DFT results

compound, symmetry, system, lab value, functional, remark, result
LaAlSe2, "Cm, monoclinic", at 6 GPa, -, HSE06 hybrid DFT, -, unit-cell parameter a 8.130 Å; cell parameter along the b axis 8.212 Å; lattice constant c 5.811 Å; crystallographic density Dx 5.921 g/cm3; ⟨dNN⟩ 2.581 Å; distance from aluminum to the closest atom in its first coordination shell 2.386 Å
Pd3NiAu2, "P4/mmm, tetragonal", ferromagnetic (110) sheets with alternating magnetization, -, BLYP, -, "near-Fermi-level density of states (DOS, window half-width ≈ 0.4 eV) 1.030 states/eV per atom; largest on-site spin moment 0.704 μB"
Y4Ag4Se3STe4, "Pm, monoclinic", -, -, r2SCAN+SOC, doubtful: it includes the strain energy of another functional's geometry, heat of formation -1.28 eV atom⁻¹
HfTaRu2O8, C2/m, -, -, r2SCAN meta-GGA, -, heat of formation -2.33 eV atom⁻¹
HfZr3SiC2, Cmcm, -, -, HSE06 hybrid DFT, -, "near-Fermi-level density of states (DOS, window half-width ≈ 0.4 eV) 0.339 states/eV per atom"
ZnIn2Se4, "R3m, rhombohedral", +3% (0001) biaxial strain, unstrained ZnIn2Se4 (I-4): volume 26.60 Å³/atom (diffraction), rev-vdW-DF2, -, volume per atom 27.7 A^3/atom
InSeBr, "P63mc, hexagonal", -, -, PET-OMAD-S+D3(BJ) (machine-learned potential), doubtful: the cell is unstable against strain in DFT, G_VRH 13.63 GPa; isotropic Young's modulus in the Voigt–Reuss–Hill (VRH) scheme 35.69 GPa; elastic stiffness c11 69.77 GPa; elastic stiffness c12 36.65 GPa; elastic stiffness c13 14.48 GPa; elastic stiffness c33 35.80 GPa
PbZn5Se6, "P3m1, trigonal", -, -, SevenNet-0 (machine-learned potential), -, elastic stiffness c44 7.52 GPa; Poisson's ratio from the Hill-averaged bulk and shear moduli 0.372; longitudinal sound speed in the polycrystalline material 3.545 km/s; polycrystalline shear wave velocity 1.600 km/s; Debye temperature from elastic wave velocities 182.0 K